antiperovskite Sc3InN (Pm-3m), -3% biaxial strain in the (001) plane | PET-MAD-S 1.6 (machine-learned potential) (remark: without LO-TO splitting) | top zone-centre optical mode: 528 cm⁻¹
In4NPAs2 (Cm) | DFT (PBEsol) (remark: without LO-TO splitting) | top zone-centre optical mode: 451 cm⁻¹
h-BN (P63/mmc), +0.8% uniaxial strain along [11-20] | DFT-LDA (remark: without LO-TO splitting) | top zone-centre optical mode: 1412 cm⁻¹ [measured: unstrained BN (hexagonal, AA' stacking, P63/mmc): highest zone-centre phonon = 1367 cm⁻¹ (infrared spectroscopy)]
rhombohedral MgPbSSe (R3m, rhombohedral), -2.4% biaxial strain in the (11-20) plane | DFT (PBE) (remark: without LO-TO splitting) | top zone-centre optical mode: 246 cm⁻¹